zb-AlN:Gd with Gd on 8.33% of cation sites, zero stress, one Al44Gd4N48 special quasirandom structure (SQS)
functional: DFT-LDA
remark: not checked against measurements
lattice constant a: 4.416 Å

Ca+Ge co-substituted GaN in the zinc blende structure (cation site fractions: Ca 8.33%, Ge 8.33%), zero stress, one Ga40Ca4Ge4N48 special quasirandom structure (SQS)
functional: DFT-LDA
remark: not checked against measurements
lattice constant a: 4.509 Å

polar orthorhombic (Pca21) HfO2 with Sr on 3.12% of the cation sites and compensating vacancies on 1.56% of the O sites, (001)-oriented film at +1% biaxial strain, single Hf31SrO63 special quasirandom structure
functional: DFT (PBEsol)
remark: not checked against measurements
lattice constant a: 5.292 Å
lattice constant b: 5.073 Å
lattice constant c: 5.034 Å

Mg+Ti co-substituted GaN in the zinc blende structure (cation site fractions: Mg 16.7%, Ti 16.7%), zero stress, one Ga32Mg8Ti8N48 special quasirandom structure (SQS)
functional: DFT-LDA
remark: not checked against measurements
lattice constant a: 4.502 Å

layered hexagonal (held flat) GaN with Zn on 8.33% of the cation sites and Si on 8.33% of the cation sites, stress-free, one quasi-random Ga40Zn4Si4N48 cell
functional: DFT-LDA
remark: not checked against measurements
lattice constant a: 3.268 Å
lattice constant c: 4.622 Å

SrTiO3 perovskite, (111) film clamped to the lattice of CaRuO3, space group P-1, pseudocubic axes a ≤ b ≤ c
functional: r2SCAN+rVV10
remark: not checked against measurements
lattice constant a: 3.853 Å
lattice constant b: 3.864 Å
lattice constant c: 3.866 Å
volume per formula unit: 57.51 Å³
mean bond angle at the anions that join octahedra: 171.2 degrees
largest deviation of a cell angle from 90°: 1.4 degrees

layer-ordered wurtzite GaN with Sc on 33.3% of cation sites, filling one basal plane after the next adjacent one, unstrained Ga32Sc16N48 supercell
functional: r2SCAN+rVV10
lattice constant a: 3.279 Å
lattice constant c: 5.280 Å

polar orthorhombic ZrO2 (space group Pca2_1) with 12.5% of the cations replaced by Y and 12.5% by Nb, zero stress, one Zr24Y4Nb4O64 special quasirandom structure (SQS)
functional: DFT (PBEsol)
remark: not checked against measurements
lattice constant a: 5.268 Å
lattice constant b: 5.064 Å
lattice constant c: 5.090 Å

zb-Ga0.75Sc0.25N:La with La on 12.5% of cation sites, zero stress, one Ga30Sc12La6N48 special quasirandom structure (SQS)
functional: DFT (PBEsol)
remark: not checked against measurements
lattice constant a: 4.706 Å

Y-doped wurtzite GaN with Y on 8.33% of cation sites, (0001)-oriented film at +2% biaxial strain, single Ga44Y4N48 special quasirandom structure
functional: DFT (PBEsol)
remark: not checked against measurements
lattice constant a: 3.300 Å
lattice constant c: 5.151 Å

TiO2 (anatase, 8 f.u.) with Ti partially replaced by 3 Ga and 3 Ta, SG P1, 1 SQS cell, unstressed, ideal-anatase axes a ≤ b
functional: DFT (PBEsol)
remark: not checked against measurements
lattice constant a: 3.762 Å
lattice constant b: 3.795 Å
lattice constant c: 10.326 Å
volume per formula unit: 36.85 Å³
largest deviation of a cell angle from 90°: 0.4 degrees

perovskite SrTiO3 with 4 Sr replaced by Ba in a supercell of 8 formula units, one quasi-random cell, (001) film at +2% biaxial strain, space group Ama2, pseudocubic axes a ≤ b
functional: r2SCAN+rVV10
remark: not checked against measurements; for one orientation of the dopants
lattice constant a: 4.029 Å
lattice constant b: 4.029 Å
lattice constant c: 3.887 Å
volume per formula unit: 63.10 Å³
mean bond angle at the anions that join octahedra: 171.5 degrees

(Mg, Sn) co-doped layered hexagonal AlN with 12.5% Mg and 12.5% Sn on the cation sites, layers held flat, zero stress, one Al36Mg6Sn6N48 special quasirandom structure (SQS)
functional: DFT-LDA
remark: not checked against measurements
lattice constant a: 3.351 Å
lattice constant c: 4.257 Å

polar orthorhombic (Pca21) Hf0.5Zr0.5O2 with Er on 6.25% of the cation sites and compensating vacancies on 1.56% of the O sites, (001)-oriented film at 0% biaxial strain, single Hf15Zr15Er2O63 special quasirandom structure
functional: DFT (PBEsol)
remark: not checked against measurements
lattice constant a: 5.252 Å
lattice constant b: 5.049 Å
lattice constant c: 5.083 Å

zb-Al0.67Sc0.33N:Lu with Lu on 2.08% of cation sites, zero stress, one Al31Sc16LuN48 special quasirandom structure (SQS)
functional: r2SCAN meta-GGA
remark: not checked against measurements
lattice constant a: 4.553 Å

rutile-type TiO2, (110) film at +3% biaxial strain, space group Ima2, the ideal rutile cell's axes a ≤ b
functional: r2SCAN+rVV10
remark: not checked against measurements
lattice constant a: 4.620 Å
lattice constant b: 4.620 Å
lattice constant c: 3.039 Å
volume per formula unit: 32.40 Å³
largest deviation of a cell angle from 90°: 2.6 degrees

InLi2 [Cmcm], c < a < b setting
functional: r2SCAN meta-GGA
lattice constant a: 4.738 Å
lattice constant b: 9.986 Å
lattice constant c: 4.720 Å

calcium nickel nitride (CaNiN) [P42/mmc]
functional: RPBE
lattice constant a: 3.5868 Å
lattice constant c: 7.1829 Å
measured: a = 3.581, c = 7.01 Å

zinc blende ZnO with uncompensated vacancies on 4.17% of the O sites, unstrained Zn48O46 supercell
functional: DFT-LDA
remark: not checked against measurements
lattice constant a: 4.461 Å

h-BN-like bulk Al0.75Sc0.25N (layers kept flat) with 8.33% cation-site Zn and 8.33% anion-site O substitution, zero stress, one Al32Sc12Zn4N44O4 special quasirandom structure (SQS)
functional: DFT-LDA
remark: not checked against measurements
lattice constant a: 3.378 Å
lattice constant c: 4.237 Å

perovskite SrTiO3 with 6 Ti replaced by Sn in a supercell of 8 formula units, SG P21, 1 SQS cell, unstressed, pc axes a ≤ b ≤ c
functional: r2SCAN+rVV10
remark: not checked against measurements
lattice constant a: 4.003 Å
lattice constant b: 4.003 Å
lattice constant c: 4.006 Å
volume per formula unit: 64.20 Å³
mean bond angle at the anions that join octahedra: 161.6 degrees
largest deviation of a cell angle from 90°: 0.2 degrees

LaCoAl4 [Pmma], axes b < c < a
functional: r2SCAN meta-GGA
lattice constant a: 7.661 Å
lattice constant b: 4.038 Å
lattice constant c: 7.019 Å
measured: a = 7.701, b = 4.082, c = 7.023 Å (diffraction, on the paper's own axes)

polar orthorhombic (Pca21) HfO2 with Gd on 6.25% of the cation sites and compensating vacancies on 1.56% of the O sites, (001)-oriented film at +2% biaxial strain, single Hf30Gd2O63 special quasirandom structure
functional: r2SCAN meta-GGA
remark: not checked against measurements
lattice constant a: 5.372 Å
lattice constant b: 5.150 Å
lattice constant c: 5.038 Å

Ga-substituted Al0.67Sc0.33N in the layered hexagonal phase, kept flat, with Ga at 50% cation-site occupancy, zero stress, one Ga24Sc16Al8N48 special quasirandom structure (SQS)
functional: DFT-LDA
lattice constant a: 3.420 Å
lattice constant c: 4.423 Å